Simulation summary

monoclinic HfMo2Cr in P2/m, #10 / SevenNet-0 (machine-learned potential) (remark: doubtful: it relaxed to a cell whose proportions differ from the given one's by over 8%) / B_0: 172 GPa
CdZnSc4O8 in F-43m / PBEsol (remark: without LO-TO splitting) / highest optical phonon frequency at Γ: 648 1/cm
K3Ca2SbO6 in Fddd, +3.38% shear strain between [001] and [010] / AM05 / computed electronic band gap: 2.9 eV
InGaO3 in R3c / PBE / directionally averaged hole effective mass (harmonic mean): 1.617 m₀
GaAl7 in P4/mmm / WC (remark: doubtful) / D(E) averaged from about 0.2 eV below to about 0.2 eV above E_F: 0.371 states/eV per atom
monoclinic Zn2SSe in Cm, #8 / r2SCAN / enthalpy of formation: -0.9 eV/atom
tetragonal AlCu in P4/mmm, #123, +2% biaxial strain in the (110) plane / PET-OMAD-S (machine-learned potential) (remark: doubtful: it relaxed to a cell whose proportions differ from the given one's by over 8%) / frequency of the lowest Γ-point optical mode (negative values denote imaginary frequencies): 191.2 1/cm
monoclinic Zn5S3Te2 in C2, #5, +1% uniaxial strain along [010] / PET-OMat-S (machine-learned potential) / ΔE vs. the undeformed cell: 0.368 meV per atom / stress along the uniaxial loading direction (positive for tension): 0.495 GPa
monoclinic WMoO6 in P2_1/m, #11 / PBEsol / V/N: 14 Å³/atom
cubic Ge5As3 in Pm-3m, #221 / PET-OMAD-S (machine-learned potential) / enthalpy of formation: 0.1 eV/atom
orthorhombic CaCdAsI in Pmm2, #25 / MACE-MPA-0 (machine-learned potential) (remark: without LO-TO splitting) / highest optical phonon frequency at Γ: 249 1/cm
hexagonal WMoSe4 in P-6m2, #187, -3.6% biaxial strain in the (0001) plane / GFN1-xTB (tight binding) (remark: doubtful: it relaxed to a cell whose proportions differ from the given one's by over 8%) / ΔE vs. the undeformed cell: 29.49 meV per atom / average in-plane stress (tensile positive): -7.214 GPa
monoclinic GeSi2N4 in Cc, #9, +1% biaxial strain in the (001) plane / PBEsol+D3(BJ) (remark: doubtful) / directionally averaged hole effective mass (harmonic mean): 1.270 m₀
Si2CGe in P3m1, at 6 GPa / rev-vdW-DF2 / D(E) averaged from about 0.2 eV below to about 0.2 eV above E_F: 0.264 states/eV per atom / avg. Fermi velocity v_F: 6.325 10⁵ m/s
CrOsO6 in P4/mbm, -0.5% biaxial strain in the (001) plane / r2SCAN / V/N: 12 Å³/atom
LiPdAl2 in Fm-3m / PBE / enthalpy of formation: -0.6 eV/atom
ε-Ag2V4O11, +3% uniaxial strain along [001] / PBE / ΔE vs. the undeformed cell: 1.446 meV per atom / stress along the uniaxial loading direction (positive for tension): 1.328 GPa
B2 RuAl in Pm-3m / r2SCAN / V/N: 13 Å³/atom; vs expt.: volume 13.39 Å³/atom (diffraction)
tetragonal Ge2SiC in P-4m2, #115, +1% biaxial strain in the (100) plane / PBEsol / V/N: 17 Å³/atom
orthorhombic Ta2CuAl in Pmmm, #47 / PBEsol / V/N: 15 Å³/atom
La3ReO8 in Cmcm, -0.5% uniaxial strain along [100] / PBEsol / longest Re bond length in the first coordination shell: 1.956 Å / mean transverse strain ε_trans: 0.203 %
21R-SiC in R3m, +1.5% uniaxial strain along [0001], other dimensions held / PET-OMat-S (machine-learned potential) / ΔE vs. the undeformed cell: 3.631 meV per atom / stress along the uniaxial loading direction (positive for tension): 7.443 GPa
SnSSe, isolated sheet / PBE+rVV10L (remark: doubtful) / VBM depth below vacuum: 6.3 eV
trigonal SnHf3O8 in P3m1, #156, +1.5% biaxial strain in the (0001) plane / LDA (remark: doubtful) / directionally averaged hole effective mass (harmonic mean): 1.701 m₀